Simulation summary

compound  space group  system  method  remark  result  measured
Y2CH2  P-3m1  -  r²SCAN  only rough, in a semimetal  E_p,mid/E_p,max of the three principal plasma energies 0.82  -
LiPmTe2  R-3m  -  HSE06  4f levels left out  calculated min. direct gap 2.64 eV; calculated E_g (with SOC) 1.11 eV  -
Pu2Si3  Fmmm  wavelength: 555, thickness: 200  r²SCAN, from the optical spectrum  -  Drude plasma frequency 1.07 eV  -
Ti5VC6(131) slab  C2/m  -  r²SCAN  -  surface energy per unit area 1.63 J m⁻²  -
Sc12Ni5Al  Immm  -  r²SCAN  -  bulk modulus 80 GPa  -
Si2S3  Pnma  -  a thermal average over PBEsol's bands (fitted to HSE06's)  -  conductivity effective mass of holes from the HSE06 band structure 0.695 m_e  -
Cu2Ga2SeS3  C2  -  HSE06  -  calculated VBM–CBM gap 1.94 eV  CuGaS1.5Se0.5 (alloy, I-42d): band gap = 2.29 eV (experimental value quoted from Samanta)
YIn2Sn  P4/mmm  -  r²SCAN  -  hyperbolic bandwidth 0.00 eV; chroma C* 1; lightness L* 87; a* (CIE 1976 L*a*b*) -1; b* 0.0; smallest principal plasma frequency ħω_p 6.66 eV  -
Sc5Pd3  P63/mcm  -  r²SCAN  -  calculated VBM–CBM gap 0.00 eV  -
Hf5Bi4  I4/m  -  r²SCAN+rVV10  -  atomic volume 25.8 A^3/atom  -
Cd2Sb2AsI  C2/c  -  G0W0 from r²SCAN  -  electron energy at the onset of rapid impact ionization from G0W0 4.68 eV; G0W0 onset energy for rapid impact ionization by hot holes 3.7 eV; G_0W_0 lifetime τ_e at E − E_CBM = 15 eV 0.51 fs; one-shot GW band gap adopted for the impact-ionization rate calculation 1.15 eV  -
NaAc3Se4  Pm-3m  -  r²SCAN+rVV10  -  net magnetic moment μ 0.00 μ_B/atom  -
KPd5As3  Cmcm  -  r²SCAN  -  bulk modulus 92 GPa  -
L12 Cu3Al  Pm-3m  (111) surface  r²SCAN  -  surface energy per unit area 1.47 J m⁻²  -
Zn2SnGeP4  I-4  temperature: 300, grain: 2  HSE06  -  component of the lattice thermal conductivity tensor along c at 300 K (DFT-HSE06, BTE) 33.01 W m⁻¹ K⁻¹  -
CsPbLaF6  P3  -  PBE0  -  formation energy per atom -3.35 eV per atom  -
ZrFe4Al  F-43m  (311) surface  r²SCAN  -  surface energy per unit area 2.12 J m⁻²  -
rhombohedral PbNb2O6  R3m  -  r²SCANh  -  calculated VBM–CBM gap 3.93 eV  -
Ag3AsS4  Pmn21  -  an optimally tuned hybrid (PBE-based)  -  tuned short-range exact-exchange mixing parameter 24.7 %; quadratic spread of the Wannier function used to tune the functional 3.26 Å²  -
Ba3Mo2O7  I4/mmm  -  r²SCAN+U with the gap of HSE06, with independent particles  -  optical constant k of the film at 365 nm 0.39; thin-film refractive index (n) at λ = 365 nm 2.20  -
Cd3Te2S  P3m1  -  r²SCAN  -  lattice thermal conductivity along the a axis at 300 K from the Boltzmann transport equation with r2SCAN 3.65 W m⁻¹ K⁻¹; lattice thermal cond. κ_latt ∥ b (T = 300 K, r2SCAN, Boltzmann eq.) 3.65 W m⁻¹ K⁻¹; phonon thermal conductivity along the c axis at 300 K from r2SCAN Boltzmann transport calculations 3.52 W m⁻¹ K⁻¹; phonon MFP at 50% of cumulative κ_L at 300 K from the Boltzmann transport equation with r2SCAN 115.4 nm; isotope-pure κ_ph at T = 300 K, averaged over directions (BTE, r2SCAN) 3.64 W m⁻¹ K⁻¹; Γ_4ph/Γ_total of heat-carrying phonons at 300 K (r2SCAN, BTE) 27.2 %  -
CoMoTeO6  P21212  -  r²SCAN+U+rVV10  -  largest local moment 2.61 μ_B; volume magnetization μ_0M 0.00 T; FM stabilisation energy against the most favourable competing order -12 meV per magnetic atom  ordered moment = 3.59 μB (for Co, 2 K, powder neutron diffraction)
Sr3MgTa2O9  P-3m1  -  HSE06  -  calculated min. direct gap 5.12 eV; calculated E_g (with SOC) 4.80 eV  -
NdNbO4  I41/a  temperature: 300, grain: 20, mass of: Nd, mass: 244.0  Boltzmann equation in PET-OMat, on a structure that the potential relaxed and DFT didn't, with Nd's mass set to 244  -  average lattice thermal conductivity at 300 K for a grain size of 20 nm (BTE, machine-learning potential, atomic mass of one element changed) 2.17 W m⁻¹ K⁻¹  -
Ga2AlTe3  C2/m  -  r²SCAN+D4  -  static relative permittivity 9.7  -
InGa2AlO6  Pna21  -  HSE06  -  calculated VBM–CBM gap 4.23 eV  -
YWN2  Pnma  -  r²SCAN  -  density 10.43 g/cc; cohesive energy (E_coh) 6.67 eV per atom; N(E_F) 0.06 per eV per atom  -
AgMg2InTe4  Pmn21  temperature: 300  Boltzmann equation in r²SCAN+rVV10  -  orientation-averaged phonon thermal conductivity at 300 K from r²SCAN Boltzmann transport calculations 2.03 W m⁻¹ K⁻¹; smallest principal value of the lattice thermal conductivity tensor at 300 K from the Boltzmann transport equation with r²SCAN 1.85 W m⁻¹ K⁻¹; κ_L anisotropy (max/min) at 300 K from the r²SCAN phonon BTE 1.19; mode-averaged phonon linewidth normalized by frequency at 300 K in r2SCAN with van der Waals corrections 1.8 %; wave-like tunneling fraction of the lattice thermal conductivity at 300 K from r2SCAN with van der Waals corrections 3.97 %  -
NiIrSi  F-43m  -  PBEsol  -  phonon-limited resistivity along the most conductive direction at 300 K 4.50 μΩ·cm; resistivity anisotropy ρ_max/ρ_min 1.00; phonon-limited electrical resistivity at 77 K from the Ziman formula 0.74 μΩ·cm; temperature coefficient of the phonon-limited resistivity at 300 K 0.370 % per K; electron momentum relaxation time at 300 K (Drude model) 23.8 fs; plasma frequency (PBEsol) 6.75 eV  -
AgSbTe2  R-3m  -  r²SCAN  -  transport spin polarization (negative if minority spins dominate) 0.00 %; smallest principal value of the plasma frequency tensor 2.38 eV; max. eigenvalue of the ω_p tensor 2.39 eV; bulk resistivity times mean free path, ρ_0λ 47.5 10⁻¹⁶ Ω m²; ρ × λ (best axis) 47.1 10⁻¹⁶ Ω m²; worst-axis ρλ product 48.1 10⁻¹⁶ Ω m²  -
Ca2MoO4  Pbca  -  r²SCAN+U  -  formation energy per atom -2.80 eV per atom  -
Cu3Mg2O5  Cmmm  -  r²SCAN+U  -  density 5.18 g/cc; energy above the convex hull of competing phases 284 meV/atom  -